With DFT (PBE), we obtain for tetragonal CuSiSb2 [P4/mmm, no. 123] (under 4 GPa pressure) a density of states within about 0.2 eV of the Fermi level of 0.481 states/eV per atom.
Calculations on rhombohedral Tl3SbS3 [R3m, no. 160] (under uniaxial strain of +0.75% in the [11-20] direction) with r2SCAN meta-GGA yield a static dielectric constant of 21.
Calculations on monoclinic GeCSi6 [Cm, no. 8] (under biaxial strain of -1.2% in the (100) plane) with r2SCAN meta-GGA yield a density of states within about 0.2 eV of the Fermi level of 0.077 states/eV per atom, an energy relative to the unstrained cell of 3.820 meV/atom and a mean in-plane stress, positive in tension of -2.811 GPa.
With Stillinger-Weber (force field), we obtain for monoclinic Cd2ZnTe3 (cadmium zinc telluride) [Cm, no. 8] (under uniaxial strain of -1% in the [001] direction) a volume of 32 Å³ per atom.
Calculations on tetragonal Ca2TiSnO6 (calcium titanium tin oxide) [P4/mmm, no. 123] with DFT (PBEsol) yield a lowest optical phonon at the zone centre (negative if imaginary) of -214.2 cm⁻¹.
With PET-MAD-S 1.6 (machine-learned potential), we obtain for orthorhombic NbTl3S2Se2 [Fmm2, no. 42] a formation energy of -0.8 eV per atom.
With DFT (PBEsol), we obtain for SiWO5 [Amm2] a formation energy of -2.1 eV per atom.
With PBEsol+D3, we obtain for orthorhombic Zn2CaS2Te [Imm2, no. 44] a hole mass (harmonic mean over directions) of 0.840 m_e.
With PBE+rVV10L, we obtain for cubic LiAg7 intermetallic [Fm-3m, no. 225] (sheared by +3% between the [001] and [110] axes) (remark: doubtful: the k-mesh, or the interpolation on it, may be too coarse) a density of states within about 0.2 eV of the Fermi level of 0.292 states/eV per atom.
Calculations on t-zirconia with DFT-LDA yield an electron effective mass of 0.75 electron masses.
With MACE-MPA-0 (machine-learned potential), we obtain for La2TiGaO6 [P4/mmm] a lowest optical phonon at the zone centre (negative if imaginary) of 38.56 cm⁻¹.
Calculations on EuH2 [Fm-3m] with PET-OMat-S (machine-learned potential) (remark: without LO-TO splitting) yield a highest zone-center phonon of 903 cm⁻¹.
With optB86b-vdW, we obtain for monoclinic Sn2CSi5 [Pm, no. 6] (remark: doubtful: it includes the strain energy of another functional's geometry) a formation energy of 0.3 eV per atom.
With DFT (PBEsol), we obtain for Mg3Cd3Sb4 [P-42m] a density of 5.065 g/cm³, a mean distance to the nearest neighbour of 2.869 Å, a lattice constant a of 6.700 Å, a lattice constant c of 6.553 Å and a mean distance from the Sb site to its 6 nearest neighbours of 2.880 Å.
With GFN1-xTB (tight binding), we obtain for beta-Ga2O3 [C2/m] (+4.5% uniaxial strain along [100], other dimensions held) an energy relative to the unstrained cell of 10.27 meV/atom and a uniaxial stress, positive in tension of 5.896 GPa.
With r2SCAN meta-GGA, we obtain for a sheet of In4TeSeS2 (+2% uniaxial strain in its plane, at right angles to a shortest lattice vector, other dimensions held) (remark: doubtful) an ionization energy of 6.2 eV.
With MACE-MPA-0+D3(BJ) (machine-learned potential), we obtain for monoclinic YSc2N3 (yttrium scandium nitride) [C2/m, no. 12] a formation energy of -2.0 eV per atom.
With PW91, we obtain for Si4GeC3 [P-43m] (-1% uniaxial strain along [111]) (remark: doubtful) a density of states within about 0.2 eV of the Fermi level of 0.103 states/eV per atom.
With DFT (PBEsol), we obtain for monoclinic In2AlGaO6 (indium aluminum gallium oxide) [Cm, no. 8] a formation energy of -2.1 eV per atom.
Calculations on cubic ordered Ge0.125Si0.875 [P-43m, no. 215] ((001)-plane biaxial strain: -3.6%, cell clamped out of plane) with Tersoff (force field) yield an energy relative to the unstrained cell of 37.86 meV/atom and a mean in-plane stress, positive in tension of -8.932 GPa.
With PET-OMAD-S (machine-learned potential), we obtain for tetragonal ZrTaC2 (zirconium tantalum carbide) [P4/mmm, no. 123] an elastic constant C44 of 125.8 GPa, a Poisson's ratio (Hill average) of 0.244, a longitudinal speed of sound in a polycrystal of 6.737 km/s, a transverse speed of sound in a polycrystal of 3.921 km/s and an elastic Debye temperature of 570.4 K.
With PET-OMat-S+D3(BJ) (machine-learned potential), we obtain for monoclinic AlGa4PAs4 [Cm, no. 8] (under biaxial strain of +0.75% in the (001) plane) a volume of 23 Å³ per atom.
With DFT (PBEsol), we obtain for wurtzite BeS [P63mc] a hole mass (harmonic mean over directions) of 0.578 m_e.
Calculations on tetragonal In2GaSb3 (indium gallium antimonide) [I-4m2, no. 119] with PET-OMat-S+D3(BJ) (machine-learned potential) (remark: without LO-TO splitting) yield a highest zone-center phonon of 201 cm⁻¹.
With DFT-LDA, we obtain for hexagonal lead chloride (PbCl2) [P63mc, no. 186] (remark: doubtful: it relaxed to a cell whose proportions differ from the given one's by over 8%; without LO-TO splitting) a highest zone-center phonon of 193 cm⁻¹.
Calculations on Na11Li3Mn2O9 [P3] with r2SCAN meta-GGA yield a largest spin moment on one atom of 4.410 μB.
Calculations on Sr2CuO3 [Immm] with PET-OMat-S (machine-learned potential) yield a volume of 15 Å³ per atom. Measurements on it find a volume of 14.54 Å³/atom (diffraction).
Calculations on orthorhombic PdCoSbAs [Pmm2, no. 25] (under biaxial strain of +1.2% in the (001) plane) with DFT (PBEsol) yield an energy relative to the unstrained cell of 2.615 meV/atom and a mean in-plane stress, positive in tension of 1.956 GPa.
With DFT (PBEsol), we obtain for tetragonal ordered PbS0.5Se0.5 [P4/mmm, no. 123] (under uniaxial strain of +2% in the [001] direction) a lattice constant a of 4.241 Å, a lattice constant c of 6.124 Å, a density of 7.921 g/cm³, a mean distance to the nearest neighbour of 2.999 Å, a shortest distance from S to its first shell of neighbours of 2.999 Å and a longest distance from S to its first shell of neighbours of 3.062 Å.
With optB88-vdW, we obtain for monoclinic Sn3HfS7Se [Pm, no. 6] (under uniaxial strain of +1% in the [100] direction) an energy relative to the unstrained cell of 0.628 meV/atom and a uniaxial stress, positive in tension of 0.880 GPa.
Calculations on orthorhombic NbMo3Se8 (niobium molybdenum selenide) [Pmm2, no. 25] (under uniaxial strain of -1.5% in the [001] direction) with GFN1-xTB (tight binding) (remark: doubtful: it relaxed to a cell whose proportions differ from the given one's by over 8%) yield a density of states within about 0.4 eV of the Fermi level of 0.319 states/eV per atom, an energy relative to the unstrained cell of 1.644 meV/atom and a uniaxial stress, positive in tension of -1.861 GPa.
Calculations on tetragonal Pb2MoWO8 (lead molybdenum tungsten oxide) [I-4, no. 82] (under uniaxial strain of -3% in the [110] direction) with DFT (PBEsol) (remark: doubtful) yield a hole mass (harmonic mean over directions) of 1.279 m_e.